{"formula": "SbAsV2O8", "sg": "P1", "xc": "PBEsol", "density [g/cm³]": 5.076, "mean distance to the nearest neighbour [Å]": 1.790, "lattice constant a [Å]": 5.028, "lattice constant b [Å]": 5.168, "lattice constant c [Å]": 5.431, "mean distance from the V site to its 6 nearest neighbours [Å]": 1.926}
{"formula": "intermetallic Ni2CuSn", "sg": "Ama2, no. 40", "case": "(001) plane strained biaxially by -2.4%", "xc": "PET-MAD-S 1.6 (machine-learned potential)", "volume [Å³ per atom]": 13, "experimental value": "unstrained Ni2CuSn (Fm-3m): volume = 13.05 Å³/atom (diffraction)"}
{"formula": "P1 Sb1 Sn1 Zn1", "sg": "Pmm2, no. 25", "xc": "PBE", "formation energy [eV per atom]": -0.1}
{"formula": "S1 Sb2 Se1 Te1", "case": "2D form", "xc": "PBE", "remark": "without LO-TO splitting", "highest zone-center phonon frequency [cm⁻¹]": 237}